1. tetragonal CdSnSe2 in No. 99: PBE avg. Fermi velocity vF 4.127 10⁵ m/s
2. trigonal Ge2Y2Te5 in No. 164: rev-vdW-DF2 hole effective mass (harmonic mean over directions) 0.624 m_0
3. PtSSe, isolated sheet: LDA (remark: doubtful) WF 4.92 eV
4. monoclinic GeCSe4 in No. 9: PBE mass per unit volume 4.060 g/cm³, average nearest-neighbor distance 2.124 angstrom, a 13.11 angstrom, b lattice parameter 9.068 angstrom, c-axis length 5.853 angstrom, interaxial angle β in the conventional cell 109.7 °
5. B2 LaHg, ε_biax = +3% in the (001) plane: r²SCAN mass per unit volume 9.400 g/cm³, average nearest-neighbor distance 3.394 angstrom, shortest bond length from La to its first coordination sphere 3.394 angstrom, maximum first-shell bond length around lanthanum 3.394 angstrom, strain perpendicular to the (001) plane -4.803 %
6. orthorhombic Sn2CuO3 in No. 35: PBE+D3(BJ) calculated band-gap energy 0.00 eV
7. ScIn4AlN6 in Cm, -2% uniaxial strain along [100]: PBE cell volume per atom 14.7 Å³ per atom
8. Heusler Co2MnGa: LDA calculated band-gap energy 0.00 eV [observed: band gap = 0 eV (a metal, no gap)]
9. Al5P4As in R3m, on the lattice of Ga5P4As: PBE calculated band-gap energy 1.34 eV
10. trigonal MgCd2ZnS4 in No. 156, fixed MgCd2ZnSe4 cell: HSE06@PBE calculated band-gap energy 2.24 eV
11. orthorhombic LaSbN2Br2 in No. 25: PBE+D4 enthalpy of formation -0.63 eV atom⁻¹
12. orthorhombic WCoSi in No. 38: PBE cell volume per atom 12.4 Å³ per atom
13. trigonal CrTiMoN3 in No. 156, fixed CrTiZrN3 cell: RPBE calculated band-gap energy 0.00 eV
14. trigonal ZrS2 in No. 164, ε_biax = -0.5% in the (0001) plane: LDA hole effective mass (harmonic mean over directions) 0.571 m_0
15. TiGeN2O in Cm, +1.5% shear strain between [001] and [010]: r²SCAN average nearest-neighbor distance 1.802 angstrom, shortest bond length from O to its first coordination sphere 1.760 angstrom, maximum first-shell bond length around oxygen 1.819 angstrom
16. rutile-type SiO2, shear strain of +1.5% between the [110] and [001] directions: HSE06@PBE calculated band-gap energy 7.51 eV [observed: unstrained SiO2 (P42/mnm): optical gap = 8.75 eV (single crystal, 290 K, optical absorption threshold)]
17. orthorhombic InBSb2 in No. 51: LDA cell volume per atom 24.9 Å³ per atom
18. rhombohedral Zr2TaNb2N5 in No. 160, ε_biax = -1.5% in the (0001) plane: PET-MAD-S 1.6 (machine-learned potential) cell volume per atom 11.2 Å³ per atom
19. tetragonal Sr2ZrHfO6 in No. 87: PET-OMat-S (machine-learned potential) cell volume per atom 14.0 Å³ per atom
20. Mg3Hg4S2Se5 in R3m: PET-OMAD-S (machine-learned potential) (remark: without LO-TO splitting) highest Γ-point phonon frequency 346 cm-1
21. trigonal In2AlP2As in No. 164: LDA DOS within ~0.2 eV of EF 0.435 states/eV per atom
22. tetragonal Al4PSb3 in No. 115: PBEsol cell volume per atom 26.9 Å³ per atom
23. Pt3Zn3Ga2 in Pmm2: SevenNet-l3i5 (machine-learned potential) (remark: without LO-TO splitting) highest Γ-point phonon frequency 216 cm-1
24. LaTi2SbO6 in Cm: SCAN DOS within ~0.2 eV of EF 0.110 states/eV per atom